First-principles data

DFT-r2SCAN gives InGa3Al3As7 in #160 (remark: without LO-TO splitting) a highest Γ-point phonon frequency of 384 cm-1.
PET-OMat-S (machine-learned potential) predicts that NbTa5C6 in P-3m1 (remark: without LO-TO splitting) has a highest Γ-point phonon frequency of 653 cm-1.
DFT-PBEsol predicts that Zn2SnSiN4 in #82 (-2% biaxial strain in the (001) plane) (remark: without LO-TO splitting) has a highest Γ-point phonon frequency of 795 cm-1.
DFT-HSE06 gives MgZn2In2Se6 in #1 (+2% biaxial strain in the (100) plane, other dimensions held) (remark: without LO-TO splitting) a highest Γ-point phonon frequency of 300 cm-1.
PET-OMat-S (machine-learned potential) gives SrMn2As2 in P-3m1 (on the lattice of SrMn2P2) (remark: without LO-TO splitting) a highest Γ-point phonon frequency of 337 cm-1.
DFT-r2SCAN predicts that Cd4MgBeSe5Te in Cm (remark: without LO-TO splitting) has a highest Γ-point phonon frequency of 466 cm-1.
DFT-r2SCAN predicts that Cu2CdSiS4 in #31 (+1.5% uniaxial strain along [010], other dimensions held) (remark: without LO-TO splitting) has a highest Γ-point phonon frequency of 510 cm-1.
DFT-r2SCAN gives PdCuSc2 in #225 (on the lattice of PdCuAl2) (remark: without LO-TO splitting) a highest Γ-point phonon frequency of 329 cm-1.
When MoTe2 (P63/mmc) is measured, the highest zone-centre phonon is 290 cm⁻¹ (micro-Raman). r2SCAN+rVV10 predicts that 3R-molybdenum ditelluride in #160 (remark: without LO-TO splitting) has a highest Γ-point phonon frequency of 289 cm-1.
DFT-r2SCAN gives KMgCuS2 in P2/c (at 3 GPa) (remark: without LO-TO splitting) a highest Γ-point phonon frequency of 428 cm-1.
PET-OMat-S (machine-learned potential) gives Fe3AlNi2 in #156 (remark: without LO-TO splitting) a highest Γ-point phonon frequency of 377 cm-1.
DFT-PBEsol predicts that CaZrIr2 in P4/mmm (-1.5% biaxial strain in the (001) plane) (remark: without LO-TO splitting) has a highest Γ-point phonon frequency of 257 cm-1.
DFT-PBEsol gives Tl2VF6 in #225 (-0.8% uniaxial strain along [111]) (remark: without LO-TO splitting) a highest Γ-point phonon frequency of 580 cm-1.
PET-OMat-S (machine-learned potential) gives InVO2 in #166 (+4.5% shear strain between [0001] and [1-100]) (remark: without LO-TO splitting) a highest Γ-point phonon frequency of 524 cm-1.
PET-MAD-S 1.6 (machine-learned potential) predicts that LiHg2BSe4 in #82 (-3% biaxial strain in the (001) plane) (remark: without LO-TO splitting) has a highest Γ-point phonon frequency of 567 cm-1.
PET-MAD-S 1.6 (machine-learned potential) gives Pd3Cu2Ge in #65 (-3% uniaxial strain along [010], other dimensions held) (remark: without LO-TO splitting) a highest Γ-point phonon frequency of 230 cm-1.
PET-OMat-S (machine-learned potential) gives MgWPt2 in #123 (remark: without LO-TO splitting) a highest Γ-point phonon frequency of 277 cm-1.
SevenNet-0 (machine-learned potential) predicts that ZnHfO3 in #148 (remark: without LO-TO splitting) has a highest Γ-point phonon frequency of 634 cm-1.
optB88-vdW predicts that Rb2TeBr4 in #139 (on the lattice of Rb2SeBr4) (remark: without LO-TO splitting) has a highest Γ-point phonon frequency of 159 cm-1.
DFT-PBEsol predicts that La2Pt4ZnAg3 in #21 (+2% biaxial strain in the (100) plane, other dimensions held) (remark: without LO-TO splitting) has a highest Γ-point phonon frequency of 169 cm-1.
DFT-PBEsol predicts that LuCoH6 in R-3m (remark: without LO-TO splitting) has a highest Γ-point phonon frequency of 2015 cm-1.
DFT-PBEsol gives MgZn2SSe2 in #36 (remark: without LO-TO splitting) a highest Γ-point phonon frequency of 337 cm-1.
DFT-HSE06 predicts that GeSiC in Imm2 (remark: without LO-TO splitting) has a highest Γ-point phonon frequency of 710 cm-1.
SevenNet-l3i5 (machine-learned potential) predicts that Hf2Ta3VC6 in #164 (remark: without LO-TO splitting) has a highest Γ-point phonon frequency of 710 cm-1.
DFT-PBEsol gives PdSnBi2 in #65 (remark: without LO-TO splitting) a highest Γ-point phonon frequency of 170 cm-1.
AM05 gives CrB-type vanadium monoboride (-2.4% uniaxial strain along [010]) (remark: without LO-TO splitting) a highest Γ-point phonon frequency of 815 cm-1.
DFT-PBEsol predicts that ScInS2 in R3m (remark: without LO-TO splitting) has a highest Γ-point phonon frequency of 314 cm-1.
MEAM (force field) gives alpha-titanium in #194 (remark: without LO-TO splitting) a highest Γ-point phonon frequency of 257 cm-1.
DFT-r2SCAN predicts that titanium(IV) nitride in #62 (remark: without LO-TO splitting) has a highest Γ-point phonon frequency of 805 cm-1.
PET-OMat-S (machine-learned potential) gives Fe6InSi in #123 (remark: without LO-TO splitting) a highest Γ-point phonon frequency of 324 cm-1.
PET-OMAD-S (machine-learned potential) predicts that In2Al4P5Sb in #156 (remark: without LO-TO splitting) has a highest Γ-point phonon frequency of 441 cm-1.
DFT-HSE06 predicts that InAl3PSb3 in #160 (-1% uniaxial strain along [11-20]) (remark: without LO-TO splitting) has a highest Γ-point phonon frequency of 427 cm-1.